Calculated properties

SrRuO4 in I4_1/a, no. 88 by PBE → density 4.62 g/cm^3, signed distance to the hull of all other phases (positive above) -41 meV/atom, crystal binding energy relative to isolated atoms 5.12 eV atom⁻¹
Na2GeS3 in Cc, no. 9 by r2SCAN+rVV10 → density 2.64 g/cm^3, signed distance to the hull of all other phases (positive above) 26 meV/atom, crystal binding energy relative to isolated atoms 3.57 eV atom⁻¹; vs lab value: Na2GeS3 (monoclinic, P21/c): density = 2.51 g/cm³
BaU3Te5 in Cmcm by PBE → net magnetic moment μ 1.1 μB/atom
PtO2 in P-31m, no spin by r2SCAN+rVV10 → calculated lowest direct bandgap 0.63 eV
NbCoC in Pnma by r2SCAN → net magnetic moment μ 0.0 μB/atom
Sc3SbI6 in P-6, no. 174 by rev-vdW-DF2 → net magnetic moment μ 0.0 μB/atom
sodium hexafluorocobaltate(III) (Na3CoF6) in P2_1/c, no. 14 by r2SCAN+U → density 3.31 g/cm^3, signed distance to the hull of all other phases (positive above) -31 meV/atom
CuHBr2F in Pnma, no. 62 by PBEsol → cell volume per atom 19 Å³ per atom
potassium triborate (KB3O5) in P2_1/c, no. 14 by r2SCAN+rVV10 → shear modulus of elasticity 34 GPa, tensile modulus 82 GPa
SrHI in P4/nmm, start: HSE06 by GW (G0W0 from HSE06) → calculated bandgap energy 5.6 eV
RbCoO2 in I-42d, no. 122 by r2SCAN → cell volume per atom 16 Å³ per atom
LuAuGe in F-43m by r2SCAN → density 11.28 g/cm^3, signed distance to the hull of all other phases (positive above) 40 meV/atom, crystal binding energy relative to isolated atoms 4.66 eV atom⁻¹, N(E_F) 0.005 per eV per atom
AgNiF3 in Cmcm, no. 63, element: Ni by r2SCAN+U+V (U and V by linear response) → band gap calculated with r²SCAN+U+V 2.35 eV
RaTiO3 in P6_3mc, no. 186 by r2SCAN → cell volume per atom 16 Å³ per atom
B2 VRu in Pm-3m, no. 221 by PBE → max. atomic moment 0.59 μ_B, μ_0M_s 0.26 T, magnitude of the spin polarisation P at the Fermi energy 50 %, energy advantage of parallel spin alignment over the best alternative arrangement 6 meV per magnetic atom
Hf3Pt in Pm-3n, no. 223 by r2SCAN → cell volume per atom 19 Å³ per atom
KCd(CO3)F in P-6c2 by HSE06 → cell volume per atom 15 Å³ per atom; vs lab value: volume = 14.43 Å³/atom (293 K, diffraction)
NiTeSe in P-3m1, no. 164 by r2SCAN → net magnetic moment μ 0.0 μB/atom
CrTiF5 in C2/c, no. 15 by r2SCAN+U → E_f -3.2 eV atom⁻¹
LaNi in Cmcm, no. 63 by r2SCAN → net magnetic moment μ 0.0 μB/atom
MnFeF6 in P2_1/c, no. 14 by PBE → net magnetic moment μ 0.1 μB/atom
KCu2VS4 in Ama2, no. 40 by r2SCAN → cell volume per atom 22 Å³ per atom
Li2ClF in P4/mmm, no. 123 by r2SCAN → compression modulus 45 GPa
SrIrPt in Imma, no. 74 by r2SCAN → cell volume per atom 19 Å³ per atom
iron(III) tantalate (FeTaO4) in P2/c, no. 13 by r2SCAN → net magnetic moment μ 0.0 μB/atom
Mn5NiGa3 in C2/m by r2SCAN → max. atomic moment 3.74 μ_B, μ_0M_s 1.37 T, magnitude of the spin polarisation P at the Fermi energy 30 %, energy advantage of parallel spin alignment over the best alternative arrangement -34 meV per magnetic atom
NiVO3 in R-3 by r2SCAN+rVV10 → density 5.46 g/cm^3, signed distance to the hull of all other phases (positive above) 12 meV/atom
W2SeS3 in P-6m2, no. 187 by r2SCAN+D4 → calculated bandgap energy 1.1 eV
double perovskite Gd2NiRuO6 by r2SCAN+U → net magnetic moment μ 0.0 μB/atom
Fe6CdGe6 in P6/mmm by r2SCAN → net magnetic moment μ 0.0 μB/atom
Ni3Os5 in P-6m2, no. 187 by r2SCAN → shear modulus of elasticity 153 GPa, tensile modulus 400 GPa
sodium manganese trifluoride (NaMnF3) in P1, no. 1 by HSE06 → calculated lowest direct bandgap 4.34 eV, density 3.33 g/cm^3; vs lab value: NaMnF3 (Pnma): density = 3.492 g/cm³ (X-ray density)